{"compound": "rhombohedral nickel subsulfide", "system": "biaxially strained by +3.6% in the (112̄0) plane", "method": "LDA", "volume [Å³ per atom]": 12.9, "experimental value": "unstrained Ni3S2 (R32): volume = 13.50 Å³/atom (diffraction)"}
{"compound": "monoclinic In₆Sn", "space_group": "C2/m", "system": "biaxially strained by -0.75% in the (001) plane", "method": "GGA-PBEsol", "volume [Å³ per atom]": 25.5}
{"compound": "beta-tin nitride", "method": "revPBE+D3(BJ)", "volume [Å³ per atom]": 17.1}
{"compound": "orthorhombic ordered VTa₀.₅Nb₀.₅O₄", "space_group": "Imm2", "method": "PET-OMat-S (machine-learned potential)", "volume [Å³ per atom]": 11.6}
{"compound": "trigonal HfWCN", "space_group": "P3m1", "method": "GGA-PBEsol", "volume [Å³ per atom]": 11.0}
{"compound": "orthorhombic ordered Cs₀.₅Rb₂.₅AuGe₄", "space_group": "Pmm2", "method": "SevenNet-l3i5+D3(BJ) (machine-learned potential)", "volume [Å³ per atom]": 32.5}
{"compound": "TiSiO4", "space_group": "Cmmm", "method": "r²SCAN", "volume [Å³ per atom]": 9.1}
{"compound": "chalcopyrite cadmium silicon arsenide", "method": "r²SCAN", "volume [Å³ per atom]": 24.0}
{"compound": "orthorhombic SnWO₅", "space_group": "Amm2", "method": "MACE-MPA-0 (machine-learned potential)", "volume [Å³ per atom]": 14.5}
{"compound": "rhombohedral ordered Sn₀.₂₅Si₀.₂₅Ge₀.₅", "space_group": "R3m", "system": "biaxially strained by +3% in the (0001) plane", "method": "GGA-PBE", "volume [Å³ per atom]": 27.1}
{"compound": "trigonal In₂AlB₃N₆", "space_group": "P3m1", "method": "rev-vdW-DF2", "volume [Å³ per atom]": 10.9}
{"compound": "hexagonal Pt₆GeSi₂", "space_group": "P6̄", "method": "PET-OMat-S (machine-learned potential)", "volume [Å³ per atom]": 15.2}
{"compound": "rhombohedral SbScSe₂Te", "space_group": "R3m", "method": "SevenNet-l3i5+D3(BJ) (machine-learned potential)", "volume [Å³ per atom]": 26.4}
{"compound": "CuPt-ordered In₀.₅Ga₀.₅Sb", "space_group": "R3m", "method": "GGA-PBEsol", "volume [Å³ per atom]": 31.6}
{"compound": "trigonal SnGe₂Te₃", "space_group": "P3̄m1", "method": "PET-MAD-S 1.6 (machine-learned potential)", "volume [Å³ per atom]": 28.5}
{"compound": "trigonal B₃AlN₂P₂", "space_group": "P3m1", "method": "MACE-MPA-0 (machine-learned potential)", "volume [Å³ per atom]": 9.9}
{"compound": "trigonal beryllium chloride", "space_group": "P3₁21", "method": "SevenNet-l3i5 (machine-learned potential)", "volume [Å³ per atom]": 21.7, "experimental value": "BeCl2 (Ibam): volume = 22.58 Å³/atom (diffraction)"}
{"compound": "Ag11CuSn4", "space_group": "Fmm2", "method": "GGA-PBE", "volume [Å³ per atom]": 19.1}
{"compound": "orthorhombic TaGe", "space_group": "Cmmm", "method": "rSCAN", "volume [Å³ per atom]": 19.3}
{"compound": "hexagonal Au₂AgSn", "space_group": "P6̄m2", "method": "PET-OMat-S (machine-learned potential)", "volume [Å³ per atom]": 22.5}
{"compound": "LiPt6Pd", "space_group": "P4/mmm", "system": "-2% uniaxial strain along [001]", "method": "GGA-PBE", "volume [Å³ per atom]": 15.0}
{"compound": "tetragonal Cu₂NiPbS₄", "space_group": "I4̄", "method": "GGA-PBEsol", "volume [Å³ per atom]": 19.1}
{"compound": "tetragonal Cu₂ScN₂I", "space_group": "I4̄m2", "method": "GGA-PBEsol", "volume [Å³ per atom]": 14.0}
{"compound": "tetragonal Cs₂AuBiBr₆", "space_group": "P4/mmm", "method": "MACE-MPA-0 (machine-learned potential)", "volume [Å³ per atom]": 39.9}
{"compound": "monoclinic Pt₃PdSi₄", "space_group": "Pm", "system": "biaxially strained by +2.4% in the (100) plane", "method": "GGA-PBEsol", "volume [Å³ per atom]": 15.2}
{"compound": "cubic lead titanate", "space_group": "Pm3̄m", "method": "GGA-PBE", "volume [Å³ per atom]": 12.6, "experimental value": "PbTiO3 (P4mm): volume = 12.68 Å³/atom (298 K, diffraction)"}
{"compound": "orthorhombic lithium chromium titanate", "space_group": "Imma", "method": "MACE-MPA-0 (machine-learned potential)", "volume [Å³ per atom]": 10.7}
{"compound": "monoclinic Nb₃WO₈", "space_group": "P2/m", "system": "biaxially strained by +1% in the (001) plane", "method": "GGA-PBE", "volume [Å³ per atom]": 11.9}
{"compound": "hexagonal ordered Ge₀.₅Si₀.₅O₂", "space_group": "P6₃", "method": "LDA+U", "volume [Å³ per atom]": 15.5}
{"compound": "L12 Pt₃Mn", "space_group": "Pm3̄m", "method": "r²SCAN", "volume [Å³ per atom]": 15.0, "experimental value": "volume = 14.83 Å³/atom (diffraction)"}
{"compound": "Co2PdNi", "space_group": "R-3m", "system": "-1% biaxial strain in the (0001) plane", "method": "GGA-PBEsol", "volume [Å³ per atom]": 11.5}
{"compound": "monoclinic ordered Ba₀.₅Sr₀.₅Ga₂Te₄", "space_group": "C2", "system": "+0.75% uniaxial deformation along [001]", "method": "GGA-PBEsol", "volume [Å³ per atom]": 32.7}